First-principles data

Sc<sub>2</sub>SeS (space group R3m)
functional: r2SCAN
V/N: 19 Å3/atom

sodium hafnium nitride (NaHf<sub>3</sub>N<sub>4</sub>) (space group P6<sub>3</sub>mc)
functional: r2SCAN
V/N: 12 Å3/atom

Li2FeAlO4 (space group I-4)
functional: r²SCAN+U
V/N: 11 Å3/atom

MgZnSeS (space group P3m1)
functional: r2SCAN
V/N: 23 Å3/atom

manganese aluminum silicide (Mn<sub>18</sub>Al<sub>27</sub>Si<sub>8</sub>) (space group P4mm), spin-restricted
functional: r2SCAN
V/N: 13 Å3/atom

lithium strontium lead oxide (Li<sub>6</sub>Sr<sub>2</sub>PbO<sub>6</sub>) (space group R-3)
functional: r2SCAN
V/N: 12 Å3/atom

bismuth sesquioxide (space group R3)
functional: r2SCAN
V/N: 17 Å3/atom
measured: Bi2O3 (P-421c): volume = 16.91 Å³/atom (diffraction)

ScMnCo intermetallic (space group P4<sub>1</sub>22)
functional: r2SCAN
V/N: 15 Å3/atom

Mg16Al13 (space group I-43m)
functional: r2SCAN
V/N: 20 Å3/atom

La3NTe (space group Pnma)
functional: r²SCAN+rVV10
V/N: 27 Å3/atom

magnesium indium tantalum oxide (Mg<sub>2</sub>InTaO<sub>6</sub>) (space group R3)
functional: r2SCAN
V/N: 11 Å3/atom

copper zinc aluminum sulfide (CuZn<sub>2</sub>AlS<sub>4</sub>) (space group I-42m)
functional: HSE06
V/N: 19 Å3/atom

cadmium zinc sulfide (Cd<sub>4</sub>ZnS<sub>5</sub>) (space group R3m)
functional: r2SCAN
V/N: 24 Å3/atom

CoRhGa<sub>2</sub> intermetallic (space group Fm-3m)
functional: PBEsol
V/N: 13 Å3/atom

calcium gallium oxide (Ca<sub>2</sub>Ga<sub>2</sub>O<sub>5</sub>) (space group Ima2)
functional: HSE06
V/N: 12 Å3/atom

divanadium pentoxide (space group Ama2)
functional: r2SCAN
V/N: 13 Å3/atom
measured: V2O5 (Pmmn): volume = 12.91 Å³/atom (diffraction)